- BN (P-6m2), sheet, 2 layers: non-SCC DFTB+LJ (tight binding) computed band gap 3.94 eV; vs experiment: BN (P-6m2): optical gap = 5.83 eV (film, 1 layer, UV-vis absorption)
- ZnCdTe2(110) surface (No. 122), d_slab = 8.9 Å: PBE0@PBE computed smallest direct gap 3.077 eV
- TaNbC(11-20) surface (No. 156), d_slab = 4.7 Å: optB88-vdW work function 3.79 eV
- HfSnS4 (P3m1), P substituting for S (site 3 of 4), 2.78% P: PBE+D3(BJ) lattice constant a 3.645 Å, lattice constant c 11.54 Å, mean distance from the doped site to its 3 nearest neighbours 2.568 Å, change in volume per atom -0.454 %
- Ga2ScInO6 (P1): SevenNet-0 (machine-learned potential) shear modulus (Hill average) 33.53 GPa, Young's modulus (Hill average) 92.62 GPa, highest zone-centre vibration of the computed cell 692.6 cm⁻¹
- NaSnBi2 (No. 123): DFT (LDA) computed band gap 0.00 eV
- TaMo3S8 (No. 25): DFT (LDA) density of states within about 0.4 eV of the Fermi level 0.230 states/eV per atom
- BiSb3Se3Te3 (No. 8): PET-MAD-S 1.6+D3(BJ) (machine-learned potential) volume 30.4 Å³ per atom
- Ni2GeSi (No. 26): DFT-r2SCAN density of states within about 0.4 eV of the Fermi level 0.290 states/eV per atom
- zinc-blende InSb(110) surface, d_slab = 11.7 Å: HSE06+D3(BJ) electron affinity 3.83 eV; vs experiment: electron affinity = 4.59 eV (single crystal, (110) face, photoelectric threshold minus gap)
- InAlN2 (P3m1), Si substituting for In, 1 in 9: DFT-PBE (remark: doubtful) substitution energy -2.30 eV
- HfZr3(0001) surface (No. 194), d_slab = 5.1 Å: DFT-PBEsol surface energy 1.70 J/m²
- NaO2, (010) film, about 8 Å thick: DFT-PBEsol density of states within about 0.2 eV of the Fermi level 1.156 states/eV per atom
- SnMoS2Se2 (Cm), sheet, 2 layers: PBE+D3(BJ) mean distance to the nearest neighbour 2.494 Å, height between the outermost atoms 9.174 Å, mean spacing of the layers 5.795 Å
- BaSrCa8(110) surface (No. 83), d_slab = 12.4 Å: DFT (LDA) (remark: doubtful: it includes the strain energy of another functional's geometry) surface energy 0.78 J/m²
- tetragonal InTe (I4/mcm), (100) surface, 4.3 Å film: PET-MAD-S 1.6 (machine-learned potential) surface energy 0.19 J/m²
- zinc-blende MgSe, neutral missing magnesium atom, 32-atom supercell: DFT-r2SCAN net spin moment of the cell 2 μB, largest spin moment on one atom 0.248 μB
- NiSi, (001) slab, ca. 8 Å thick, outermost nickel exchanged for platinum: r2SCAN+SOC computed band gap 0.00 eV
- YSc2In3AlGaN8 (No. 8): PET-OMAD-S (machine-learned potential) bulk modulus 184 GPa
- NaYS2 (R-3m), (11-20) surface, 9.8 Å film: DFT-r2SCAN surface energy 0.98 J/m²
- CuPt-ordered InGaSb2(11-20) surface, d_slab = 9.1 Å: PET-OMat-S+D3(BJ) (machine-learned potential) surface energy 0.56 J/m²
- CrPtTe4 (No. 164): DFT-PBE magnetic moment 0.46 μB per atom
- Sn2S3Se (No. 26): PBE+D3(BJ) volume 23.4 Å³ per atom
- Al3InP4 (P-43m): DFT-r2SCAN volume 21.7 Å³ per atom